Formula	Symmetry	Case	Functional	Remark	Result	experiment
CaC2-type barium peroxide	-	under uniaxial strain of +1.5% in the [001] direction	r²SCAN	without LO-TO splitting	top zone-centre optical mode 898 cm⁻¹	unstrained BaO2 (I4/mmm): highest zone-centre phonon 843 cm⁻¹ (powder, Raman)
KCaSb	P4/nmm	-	PBEsol+D3(BJ)	-	calculated minimum direct band gap 1.682 eV	-
Zr2Pd4ZnAl	P-3m1	-	GGA-PBEsol	-	lowest zone-center optical phonon frequency (negative if imaginary) 75.56 cm⁻¹; ρph(300 K) in the ab plane 23.94 uOhm cm; phonon resistivity ρph parallel to c at T = 300 K 28.36 uOhm cm; electron-phonon coupling strength λ 0.449; electronic MFP λe (T = 300 K) 5.019 nm	-
hexagonal NaAgSe	No. 194	-	GGA-PBEsol	-	heat of formation -0.56 eV per atom	-